First-principles data

Experimentally, InAs0.50Sb0.50 (alloy, zinc blende, F-43m) has a band gap of 0.11 eV (film, 5 K, magneto-infrared transmission).
Q: What does PBEsol give for In2AsSb (P-4m2)?
A: The calculated Eg is 0.00 eV.

Q: What does PET-OMat-S (machine-learned potential) give for VWFe4Al2 (P4/mmm) (1 + 1 superlattice)?
A: The Hill-averaged shear modulus GH is 113.3 GPa, the Hill Young's modulus EH is 290.2 GPa, the νH is 0.281, the aggregate compressional wave velocity VP is 6.495 km/s, the isotropic aggregate VS is 3.585 km/s and the elastic Debye temperature θD is 518.6 K.

Task: estimate the LDA result for CdZnO2 (P-4m2, tetragonal).
Answer: V/N 13.4 A^3/atom

Task: estimate the r2SCAN+rVV10 result for ZrTi2VSi2Ge2 (Pmm2, orthorhombic) (1 + 1 superlattice).
Answer: near-Fermi-level density of states (DOS, window half-width ≈ 0.4 eV) 0.541 states/eV per atom